Calculated properties

## Ti₂S₃ (titanium(III) sulfide) (Cc)
HSE06 results
max. abs. magnetic moment per Ti atom (within atomic spheres): 0.50 Bohr magnetons

## Ba₄BiO₆ (R3̄c)
r²SCAN results
slope of ln(magnetic moment) vs. ln(volume): 0.10
bulk modulus under hydrostatic loading: 75.9 GPa

## Ta₃V₈Mo (P3m1)
r²SCAN results
principal component of the electric field gradient at the molybdenum site: 1.05 ×10²¹ V/m²
asymmetry parameter η of the Mo EFG tensor: 0.00
modulus of the molybdenum nuclear quadrupole coupling e²Qq/h: 0.559 MHz
maximum molybdenum nuclear quadrupole resonance (NQR) frequency: 0.168 MHz

## ErMn2 (P63/mmc)
r²SCAN results
total moment (4f moments not included): 0.00 μB per formula unit

## NiPt₂Ag (R3m)
r²SCAN results
reflectivity at 450 nm: 56 %
reflectivity at 550 nm: 61 %
reflectivity at 633 nm: 66 %
reflectivity at 650 nm: 67 %

## Pt₂RhO₆ (C2/m)
r2SCAN+rVV10 shifted to the HSE06 gap results
long-wavelength refractive index: 3.36
optical dielectric constant: 11.3
index of refraction at 589 nm: 1.94
zero-frequency electronic birefringence Δn(0): 1.470
optical anisotropy Δn (589 nm): 0.709
lowest photon energy with direct absorption coefficient α_dir ≥ 1 μm⁻¹: 1.33 eV

## Y₄TiO₄Se₄ (C2/m)
r2SCAN + spin-orbit coupling results
r²SCAN bandgap including SOC: 0.63 eV
experiment: band gap = 0.32 eV (polycrystal, transport gap)

## Sr₂Sn₂N (P2₁/m)
r2SCAN+rVV10 results
imaginary part of the interband dielectric function at 0.5 eV: 1.1
imaginary part of the interband dielectric function at 0.75 eV: 3.6
imaginary part of the interband dielectric function at 1 eV: 6.7
imaginary part of the interband dielectric function at 1.25 eV: 6.7
imaginary part of the interband dielectric function at 1.5 eV: 6.7
imaginary part of the interband dielectric function at 2 eV: 10

## CaScMo2O8 (I-4)
r2SCAN+U results
maximum spin moment within an atomic sphere: 0.46 Bohr magnetons

## BaRhS₂ (Cmcm)
r2SCAN+rVV10 results
magnetic moment per atom: 0.09 μB/atom

## NaTcCl5 (C2/c)
r2SCAN+rVV10 results
4d-projected electron count per Tc site in the occupied bands: 5.1
band center ε_4d − E_VBM of occupied Tc states: -3.01 eV
3p-projected electron count per Cl site in the occupied bands: 5.4
band center ε_3p − E_VBM of occupied Cl states: -2.43 eV

## La3P2Te (Immm)
r2SCAN+rVV10 results
C_abs/V of a small sphere in water (400–700 nm): 8.2 μm²/μm³
C_abs/V of a small sphere in water (700–1350 nm): 13 μm²/μm³

## MgCrPuO6 (P21/c)
r2SCAN shifted to the HSE06 gap results
calculated absorption onset energy minus bandgap: 0.02 eV
lowest photon energy with direct absorption coefficient α_dir ≥ 10 μm⁻¹: 2.86 eV
α_dir(589 nm): 0.00 per μm
maximum theoretical PV efficiency for a 0.5-micrometer-thick absorber (direct absorption only): 10.9 %

## Cr3Ga4 (C2/m)
r²SCAN results
maximum spin moment within an atomic sphere: 3.07 Bohr magnetons

## CoNb2Se4S2 (C2/m)
r2SCAN+rVV10 results
enthalpy of formation: -0.81 eV/atom

## Y₂Zn₃ (Cmcm)
r²SCAN results
minimum Zn–Zn interatomic distance: 2.51 Å
shortest Y–Zn bond length: 3.02 Å

## Sr₂Pt₃CuGa₄ (P4̄m2)
r²SCAN results
imaginary part of the interband dielectric function at 0.5 eV: 81
imaginary part of the interband dielectric function at 0.75 eV: 61
imaginary part of the interband dielectric function at 1 eV: 37
imaginary part of the interband dielectric function at 1.25 eV: 28
imaginary part of the interband dielectric function at 1.5 eV: 20
imaginary part of the interband dielectric function at 2 eV: 13

## MgRhF₆ (R3̄)
r²SCAN results
magnetic moment per atom: 0.12 μB/atom

## BaGe3 (I4/mmm)
r²SCAN results
density of states at the Fermi level: 0.39 per eV per atom

## Pd₅Ag₅Au₂ (C2/m)
r²SCAN results
ωp: 5.28 eV
vF,rms: 7.69 ×10⁵ m/s
ρλ: 14.3 ×10⁻¹⁶ Ω m²
minimum plasma frequency: 4.77 eV
Drude plasma energy (maximum over directions): 5.99 eV
product of bulk resistivity and mean free path (ρ0λ) along the optimal axis: 11.6 ×10⁻¹⁶ Ω m²

## CsPtF6 (R-3m)
r²SCAN results
cell volume per atom: 18.6 Å³ per atom

## GaCl₃ (gallium trichloride) (C2/m)
r2SCAN+rVV10 results
cell volume per atom: 28.4 Å³ per atom
experiment: volume = 29.31 Å³/atom (diffraction)

## HfTa₃Ga₂ (Fmm2)
r²SCAN results
4p-projected electron count per Ga site in the occupied bands: 2.5
occupied Ga 4p band centre relative to EF: -3.29 eV

## Ba₂GeP₂ (P2₁/c)
r2SCAN+rVV10 results
average Bader charge of Ba: 1.33 e
average Bader charge of Ge: 0.04 e
average Bader charge of P: -1.34 e

## BaCa₂Zn₂Si₂ (R3̄m)
r²SCAN results
C_abs/V of a small sphere in water (400–700 nm): 11 μm²/μm³
C_abs/V of a small sphere in water (700–1350 nm): 6.4 μm²/μm³

## Pt₂SnSe₆ (C2/m)
r2SCAN+rVV10 results
bulk modulus: 42 GPa

## Sr₂Pd₄ZnIn₃ (P4̄m2)
r²SCAN results
Sr-4d N(EF) per eV per Sr atom: 0.44
Pd-4d N(EF) per eV per Pd atom: 0.20
Zn-3d N(EF) per eV per Zn atom: 0.006
In-5s N(EF) per eV per In atom: 0.070
In-5p N(EF) per eV per In atom: 0.67

## Mg₂Ni₂Ga (C2/c)
r²SCAN results
density of states at the Fermi level: 0.33 per eV per atom

## C12H10Eu2O16 (P-1)
r2SCAN+rVV10 results
calculated Eg: 0.29 eV

## Nb₄InC₂N (P6̄m2)
r²SCAN results
principal component of the electric field gradient at the nitrogen site: -0.29 ×10²¹ V/m²
asymmetry parameter η of the N EFG tensor: 0.00
modulus of the nitrogen nuclear quadrupole coupling e²Qq/h: 0.144 MHz
maximum nitrogen nuclear quadrupole resonance (NQR) frequency: 0.108 MHz

## La₃RuCu (C2/m)
r²SCAN results
ωp: 2.27 eV
vF,rms: 2.87 ×10⁵ m/s
ρλ: 29.8 ×10⁻¹⁶ Ω m²
minimum plasma frequency: 2.05 eV
Drude plasma energy (maximum over directions): 2.50 eV
product of bulk resistivity and mean free path (ρ0λ) along the optimal axis: 24.4 ×10⁻¹⁶ Ω m²

## Cu2PtF6 (C2/c)
r2SCAN+U+rVV10 results
magnetic moment per atom: 0.19 μB/atom